YMoSe3 (P3m1), sheet, 1 layer; PBE+D3(BJ); cleaving energy 0.52 J/m^2
HfZrSe4 (I-4m2), (100) surface, 10.5 Å film; LAK; ionization energy 6.03 eV
Ni3RuSi8 (Pm-3m); PBE+rVV10L; calculated energy gap 0.00 eV
Ba2SrHfTi2O9 (P3m1), neutral Sr interstitial, 30-atom cell, from the pure elements; rSCAN (remark: doubtful: it includes the strain energy of another functional's geometry); formation energy 4.69 eV
CoCuGe2 (Pmn21), (100) facet, 8.7 Å thick film; vdW-DF2; E_vac − EF 4.62 eV
GeAsSe, neutral Ge vacancy (VGe) (site 2 of 2) in a sheet, 24-site supercell; HSE06@PBE; ionization energy 5.50 eV
rhombohedral Bi (R-3m), (0001) facet, 15.5 Å thick film; DFT (PBEsol); mean NN distance 3.070 angstrom; film thickness (nucleus to nucleus) 13.39 angstrom; minimum distance between any two atoms 3.069 angstrom
TaRu3 (Pm-3m), neutral Ta vacancy (VTa), 32-site supercell; DFT (PBE); DOS within ~0.4 eV of EF 1.133 states/eV per atom
scheelite-type PbWO4, (001) facet, 14.9 Å thick film; PBE0@PBE; calculated direct band gap 5.195 eV; vs experiment: bulk PbWO4 (I41/a): optical gap 4.3 eV (exciton peak from polarized reflectivity)
WSSe (P-3m1), 2D slab, 3 ML; PBE+D3(BJ) (remark: doubtful); CBM depth below vacuum 3.56 eV
PdNiGe (P4/nmm); DFT (PBE); DOS within ~0.2 eV of EF 0.166 states/eV per atom
ordered Ge0.5Si0.5O2 (P-421m), (100) facet, 8.7 Å thick film; DFT (PBE); mean NN distance 1.777 angstrom; film thickness (nucleus to nucleus) 8.446 angstrom; minimum distance between any two atoms 1.712 angstrom
Hf2SnS6 (P-3m1), neutral Sn-on-S antisite (site 3 of 3), 36-atom cell, from the pure elements; PET-OMat-S+D3(BJ) (machine-learned potential); formation energy 3.79 eV
Au2InGa2 (P63/mmc), neutral In vacancy (VIn), 30-site supercell; DFT (r2SCAN); mean outward relaxation of the nearest neighbours around the defect -0.015 angstrom; largest atomic shift in the host crystal 0.084 angstrom
L10 NiFe (P4/mmm), Cr substituting for Fe, 12.5% Cr; DFT (PBEsol) (remark: doubtful); DOS within ~0.4 eV of EF 0.859 states/eV per atom; spin polarisation of the electronic states near the Fermi level -33.03 %; net μ_spin per cell 19.72 Bohr magnetons; maximum local spin moment 2.601 Bohr magnetons
MoSeS (Pm), 2D slab, 2 ML; DFT (PBEsol) (remark: doubtful); CBM depth below vacuum 4.03 eV
ordered MoS1.5Se0.5 (P3m1), neutral Mo vacancy (VMo) (next to 6 S), relative to the pure elements, supercell of 24 atoms; DFT (LDA) (remark: doubtful: it includes the strain energy of another functional's geometry); formation energy 7.11 eV
LiAsSe2 (C2/m); optB86b-vdW (remark: doubtful: it includes the strain energy of another functional's geometry); formation enthalpy -0.56 eV/atom
cubic BaTiO3 (Pm-3m); DFT (PBEsol); a 3.984 angstrom; vs experiment: a = 4.012 Å (cubic perovskite, phase stable above 393 K)
SrBi3 (Pm-3m); revPBE+D3(BJ) (remark: doubtful); DOS within ~0.2 eV of EF 0.480 states/eV per atom; Fermi-surface average of vF 9.256 10⁵ m/s
ordered W0.5Mo0.5Si2 (Cmme), (110) facet, 7.8 Å thick film; DFT (PBEsol); DOS within ~0.2 eV of EF 0.440 states/eV per atom
HfTiSi4 (Amm2), (010) surface, 7.2 Å film; DFT (PBEsol) (remark: doubtful: it includes the strain energy of another functional's geometry); surface energy 2.18 J/m^2
ordered Sn0.5Ge0.5O2 (Pnc2), neutral Ge-on-Sn antisite (GeSn), 24-site supercell; DFT (LDA); calculated width of the largest electronic gap close to EF 1.341 eV; calculated E_LUMO − E_HOMO 1.341 eV
NaCrSe2 (R-3m), (11-20) surface, 7.4 Å film; DFT (PBE); CBM depth below vacuum 4.06 eV